| Crystal | Symmetry | Case | experimental value | Method | Remark | Result |
|---|---|---|---|---|---|---|
| Li$_{2}$TiN$_{2}$ | P$\bar{3}$m1 | - | - | DFT (r2SCAN) | - | lattice constant a 3.065 Å; lattice constant c 5.373 Å; density 3.411 g/cm³; mean distance to the nearest neighbour 1.991 Å |
| AgNi$_{2}$AlTe$_{4}$ | I$\bar{4}$2m | - | - | DFT (r2SCAN) | - | calculated band gap 0.00 eV |
| AuIn8 | I4/mmm | - | - | DFT (r2SCAN) | - | formation energy -0.02 eV per atom |
| TlMnF3 | Pm-3m | +2% uniaxial strain along [001] | - | HSE06+BSE | - | binding energy of the lowest direct exciton 0.902 eV; refractive index at 589 nm with excitons 1.783 |
| orthorhombic AgCNS | - | - | - | LAK | - | median energy of the optical transitions 6.899 eV |
| Ta2ReS6 | Cm | - | - | rVV10 | - | lowest optical phonon at the zone centre (negative if imaginary) 115.6 cm⁻¹ |
| Ag$_{2}$CuSiSe$_{4}$ | I$\bar{4}$2m | - | - | DFT (PBEsol) | - | formation energy -0.11 eV per atom |
| Ag$_{3}$AuHg$_{2}$O$_{8}$ | P$\bar{1}$ | +2% uniaxial deformation along [100] | - | SevenNet-0 (machine-learned potential) | - | energy relative to the unstrained cell 1.444 meV/atom; uniaxial stress, positive in tension 1.680 GPa |
| NpAl$_{3}$ | Pm$\bar{3}$m | +1.5% uniaxial deformation along [110] | - | DFT (PBEsol) | not the ground state | volume 18.8 Å³ per atom |
| WMoSeTe3 | P-6m2 | - | - | rev-vdW-DF2 | - | volume 24.1 Å³ per atom |
| Sc4GeSe3 | Cmmm | - | - | HISS | - | density of states within about 0.2 eV of the Fermi level 0.289 states/eV per atom; shear modulus (Hill average) 57.66 GPa; Young's modulus (Hill average) 141.7 GPa; Poisson's ratio (Hill average) 0.229; longitudinal speed of sound in a polycrystal 5.740 km/s; transverse speed of sound in a polycrystal 3.403 km/s |
| VMnPt4Al2 | P4mm | +2.25% shear strain between [100] and [001] | - | PBEsol+DMFT | - | largest lasting moment of a d shell in the paramagnet 3.615 μB; largest instantaneous moment of a d shell 3.755 μB |
| MgZn$_{3}$Hg$_{2}$S$_{6}$ | P1 | - | - | DFT (PBEsol) | doubtful | static dielectric constant 11.0 |
| Mg2LiAlSe4 | I-42m, tetragonal | - | - | hybrid DFT (HSE06) | - | formation energy -1.33 eV per atom |
| CaTiCl$_{6}$ | R$\bar{3}$ | - | - | hybrid DFT (HSE06) | - | calculated smallest direct gap 3.507 eV; shear modulus (Hill average) 12.18 GPa; Young's modulus (Hill average) 29.34 GPa; elastic constant C11 29.83 GPa; elastic constant C12 2.66 GPa; elastic constant C13 12.94 GPa |
| CaMnPH | P6$_{3}$mc | - | - | SevenNet-l3i5 (machine-learned potential) | not the ground state | elastic constant C44 34.43 GPa; Poisson's ratio (Hill average) 0.184; longitudinal speed of sound in a polycrystal 5.028 km/s; transverse speed of sound in a polycrystal 3.127 km/s; elastic Debye temperature 407.7 K |
| TiS | P$\bar{6}$m2 | at 16 GPa | - | PBEsol+DMFT | - | largest lasting moment of a d shell in the paramagnet 0.014 μB; largest instantaneous moment of a d shell 1.581 μB; mass enhancement of the quasiparticles 1.156 |
| ordered In$_{0.5}$Sc$_{0.5}$BN$_{2}$ | I$\bar{4}$2m | - | - | DD-r2SCANH | - | calculated smallest direct gap 3.627 eV |
| alpha-NaHg | - | at 4 GPa | NaHg (Cmcm) at ambient pressure: volume = 25.26 Å³/atom (diffraction) | PET-OMat-S (machine-learned potential) | - | volume 22.3 Å³ per atom |
| TaV$_{2}$Ni$_{6}$Mg$_{3}$ | Cmmm | - | - | DFT (r2SCAN) | - | formation energy -0.12 eV per atom |
| C18H12N4 | P-1 | at 2 GPa | - | r2SCAN+D3(BJ) | - | electron effective mass 0.75 electron masses |
| Ge4 Nd1 Rh6 | P-6m2, No. 187 | at a pressure of 4 GPa | Ge4 Nd1 Rh6 (P-6m2) at ambient pressure: a = 7.144 Å (single crystal, single-crystal X-ray diffraction) | DFT (r2SCAN) | - | lattice constant a 7.117 Å; lattice constant c 3.838 Å; density 10.38 g/cm³; mean distance to the nearest neighbour 2.520 Å; shortest distance from Ge to its first shell of neighbours 2.460 Å; longest distance from Ge to its first shell of neighbours 2.533 Å |
| 87R-SiC | - | biaxially strained by -1.2% in the (11$\bar{2}$0) plane | - | PET-OMat-S+D3(BJ) (machine-learned potential) | - | energy relative to the unstrained cell 5.291 meV/atom; mean in-plane stress, positive in tension -6.893 GPa |
| SrSnS3 | Pm-3m | - | - | DFT (PBEsol) | - | density of states within about 0.2 eV of the Fermi level 0.426 states/eV per atom; shear modulus (Hill average) 28.37 GPa; Young's modulus (Hill average) 73.85 GPa; elastic constant C11 128.0 GPa; elastic constant C12 28.93 GPa; elastic constant C44 19.19 GPa |
| Cs$_{2}$U$_{2}$O$_{7}$ | C2/m | biaxially strained by +2.25% in the (001) plane | - | vdW-DF2 | - | volume 21.8 Å³ per atom |
| ordered Ba$_{1.5}$Ca$_{0.5}$HfS$_{4}$ | P$\bar{3}$m1 | - | - | SevenNet-l3i5 (machine-learned potential) | - | formation energy -1.81 eV per atom |
| BeMg$_{2}$SeTe$_{2}$ | Imm2 | biaxially strained by +2.4% in the (010) plane | - | DFT (PBEsol) | - | median energy of the optical transitions 5.025 eV; energy relative to the unstrained cell 7.249 meV/atom; mean in-plane stress, positive in tension 1.809 GPa |
| Sr$_{8}$InN$_{4}$ | R$\bar{3}$m | - | - | optPBE-vdW | doubtful: it includes the strain energy of another functional's geometry | formation energy -0.60 eV per atom |
| CoPt6Al | P4/mmm | - | - | PET-OMat-S (machine-learned potential) | - | formation energy -0.36 eV per atom |
| Sr2Y2O2S3 | C2/m | - | - | MACE-MPA-0 (machine-learned potential) | - | volume 22.6 Å³ per atom |
| Ca$_{3}$AlN$_{3}$ | Cmcm | - | - | SevenNet-l3i5 (machine-learned potential) | - | shear modulus (Hill average) 39.62 GPa; Young's modulus (Hill average) 101.6 GPa; Poisson's ratio (Hill average) 0.282; longitudinal speed of sound in a polycrystal 6.809 km/s; transverse speed of sound in a polycrystal 3.751 km/s; elastic Debye temperature 494.5 K |
| SbB$_{4}$N$_{5}$ | I$\bar{4}$ | using the AlB$_{4}$N$_{5}$ cell parameters | - | DFT (PBEsol) | - | elastic constant C11 -2424 GPa; elastic constant C12 3362 GPa; elastic constant C13 360.4 GPa; elastic constant C33 678.6 GPa; elastic constant C44 39.79 GPa |